First-principles data

According to r2SCAN+rVV10, Br6LiLuRb2 (Fm-3m) has an energy separation between the two highest valence bands of 0.00 eV.
According to r2SCAN+U, InO6V2 (C2) has a 5s orbital population per In atom (occupied states) of 0.5, a DOS-weighted average of E − E_VBM over occupied In 5s states of -6.54 eV, a 5p orbital population per In atom (occupied states) of 0.6, a DOS-weighted average of E − E_VBM over occupied In 5p states of -5.13 eV, a 3d orbital population per V atom (occupied states) of 2.8 and a DOS-weighted average of E − E_VBM over occupied V 3d states of -4.37 eV.
At the r2SCAN level, GaAlO3 (Pna21) shows a 4s orbital population per Ga atom (occupied states) of 0.5, a DOS-weighted average of E − E_VBM over occupied Ga 4s states of -6.02 eV, a 4p orbital population per Ga atom (occupied states) of 0.7, a DOS-weighted average of E − E_VBM over occupied Ga 4p states of -3.88 eV, a 3p orbital population per Al atom (occupied states) of 0.7 and a DOS-weighted average of E − E_VBM over occupied Al 3p states of -3.60 eV.
According to r2SCAN+rVV10, Cl6Cs2HSb (Cm) has an energy separation between the two highest valence bands of 1.26 eV.
Measurements on Gd2O7Ti2 (Fd-3m) find a bulk modulus of 176 GPa (high-pressure X-ray diffraction). According to r2SCAN, Gd2O7Ti2 (C2/m) has a B_0 of 119 GPa.
According to r2SCAN, CaLaPt10 (Pmmm) has a 5d orbital population per La atom (occupied states) of 2.0, a lanthanum 5d band centre (filled states only, Fermi level at zero) of -3.38 eV, a 4f orbital population per La atom (occupied states) of 0.2, a lanthanum 4f band centre (filled states only, Fermi level at zero) of -2.18 eV, a 5d orbital population per Pt atom (occupied states) of 9.0 and a platinum 5d band centre (filled states only, Fermi level at zero) of -3.31 eV.
According to r2SCAN, AgCKO3 (Pcca) has a density-of-states mass of conduction electrons of 2.3 m_0, an electron effective density of states (Nc) at room temperature of 8.6e+19 cm^-3, an energy distance from the lowest conduction band to the next of 0.47 eV, a m_h of 4.4 m_0, a m_h* (DOS) of 7.4 m_0 and an effective DOS N_v (T = 300 K) of 5.1e+20 cm^-3.
According to r2SCAN, AlC4Eu2LiN8 (C2/c) has a saturation magnetization of 0.74 T.
According to r2SCAN, Ca2Rh2Zn (C2/c) has a mean Bader effective charge Q_B of Ca of 1.32 e, a mean Bader effective charge Q_B of Rh of -1.27 e and a mean Bader effective charge Q_B of Zn of -0.10 e.
According to r2SCAN, CuHf2Ni2 (Immm) has an unscreened Drude plasma energy of 4.28 eV, a minimum unscreened ħω_p over polarizations of 2.85 eV, a ħω of the lowest plasmon of 15.33 eV, a negative of the ratio of the real to the imaginary part of the permittivity at 633 nm of 0.15, a solar absorptance at zero transmittance of 40 % and a T_vis of a 10 nm film of 23 %.
According to r2SCAN+rVV10, AlCr4Te8 (F-43m) has a net spin moment of 0.9 μB/atom.
At the r2SCAN+rVV10 level, AsKMn (P4/nmm) shows a net spin moment of 0.0 μB/atom.
According to r2SCAN, AgCa8Ga2 (C2/m) has a 11 component of the elastic stiffness tensor in Voigt notation of 37.9 GPa, a 12 component of the elastic stiffness tensor in Voigt notation of 19.0 GPa, a 13 component of the elastic stiffness tensor in Voigt notation of 15.3 GPa, a 22 component of the elastic stiffness tensor in Voigt notation of 53.0 GPa, a 23 component of the elastic stiffness tensor in Voigt notation of 20.5 GPa and a 33 component of the elastic stiffness tensor in Voigt notation of 43.1 GPa.
According to r2SCAN+U+rVV10, Cl6MnNaTl3 (R-3c) has a principal component of the electric field gradient at the manganese site of -0.59 ×10²¹ V/m², a Mn quadrupolar asymmetry parameter η_Q of 0.00, a size of the Mn NMR quadrupolar coupling C_Q of 4.68 MHz, a max. NQR freq. (Mn) of 1.41 MHz, a principal component of the electric field gradient at the chlorine site of 4.14 ×10²¹ V/m² and a Cl quadrupolar asymmetry parameter η_Q of 0.09.
At the r2SCAN level, Ca2Ni3CuSn4 (P-4m2) shows an interband contribution to ε_2 at 3 eV of 8.1 and an interband contribution to ε_2 at 5 eV of 6.5.
According to r2SCAN, HK3O11S3 (P21/c) has an electron effective mass along [010] of 0.54 m_0, a m_e* at 2° from c of 0.65 m_0 and an effective electron mass at 2° to the a* axis of 0.69 m_0.
According to r2SCAN, Au2CaGa5 (C2/m) has a mean Bader effective charge Q_B of Ca of 1.45 e, a mean Bader effective charge Q_B of Au of -1.17 e and a mean Bader effective charge Q_B of Ga of 0.18 e.
According to r2SCAN, Co4IrTa (F-43m) has a density of states at the Fermi energy of 0.87 per eV per atom.
According to HSE06, AgBr6KTl (C2) has a calculated E_g^dir of 1.30 eV and a calculated band gap including spin-orbit coupling of 1.13 eV.
According to r2SCAN, CMg2Y6 (C2/m) has a hyperbolic window width of 0.00 eV and a mean imaginary part of the interband dielectric function from 800 to 2500 nm of 33.
At the r2SCAN level, Ca8H2OSb4 (I4/mmm) shows a density-of-states mass of conduction electrons of 1.2 m_0, an electron effective density of states (Nc) at room temperature of 3.5e+19 cm^-3, an energy distance from the lowest conduction band to the next of 0.00 eV, a m_h of 0.49 m_0, a m_h* (DOS) of 0.72 m_0 and an effective DOS N_v (T = 300 K) of 1.5e+19 cm^-3.
According to r2SCAN+rVV10, La2AgInSe5 (Cmc21) has a distance to the convex hull of 31 meV per atom, an E_coh of 4.60 eV/atom and a density ρ of 6.55 g/cm^3.
According to r2SCAN, Ga5Sn2 (C2/m) has an interband contribution to ε_2 at 0.5 eV of 116, an interband contribution to ε_2 at 0.75 eV of 85, an interband contribution to ε_2 at 1 eV of 74, an interband contribution to ε_2 at 1.25 eV of 56, an interband contribution to ε_2 at 1.5 eV of 48 and an interband contribution to ε_2 at 2 eV of 34.
According to r2SCAN, δ′-O3SiSr (P21/c) has a ⟨V_Bader⟩(Sr) of 16.8 Å^3, a ⟨V_Bader⟩(Si) of 2.8 Å^3 and a ⟨V_Bader⟩(O) of 16.2 Å^3.
At the r2SCAN+U level, rhodonite (MnO3Si) shows a valence-band hole effective mass at an angle of 19° to a of 12 m_0 and a m_h* (24° from b) of 24 m_0.
At the r2SCAN level, CoIr2 (Cm) shows a first-neighbor distance r(Co–Ir) of 2.57 Å and an Ir–Ir nearest-neighbor distance of 2.62 Å.
At the r2SCAN level, CaF8In2 (C2/m) shows a 44 component of the elastic stiffness tensor in Voigt notation of 17.8 GPa, a 55 component of the elastic stiffness tensor in Voigt notation of 44.5 GPa, a 66 component of the elastic stiffness tensor in Voigt notation of 26.0 GPa, a 15 component of the elastic stiffness tensor in Voigt notation of -28.6 GPa, a 25 component of the elastic stiffness tensor in Voigt notation of 13.1 GPa and a 35 component of the elastic stiffness tensor in Voigt notation of 11.2 GPa.
According to r2SCAN+rVV10, C14H18CdO12S2 (P-1) has a density-of-states mass of conduction electrons of 4.0 m_0, an electron effective density of states (Nc) at room temperature of 2e+20 cm^-3, an energy distance from the lowest conduction band to the next of 0.50 eV, a m_h of 6.6 m_0, a m_h* (DOS) of 5.8 m_0 and an effective DOS N_v (T = 300 K) of 3.5e+20 cm^-3.
At the r2SCAN level, CH3NH3PoI3 (Pm) shows a ΔH_f of -0.3 eV/atom.
According to r2SCAN+rVV10, AgAsBaS4 (I-4) has an energy separation between the two highest valence bands of 0.56 eV.
According to r2SCAN+U, HfMnO6V2 (P1) has a first-neighbor distance r(V–O) of 1.95 Å, a first-neighbor distance r(Hf–O) of 2.02 Å and a first-neighbor distance r(Mn–O) of 2.09 Å.
According to r2SCAN, FeRu3V4 (Pmmm) has a calculated band-gap energy of 0.0 eV.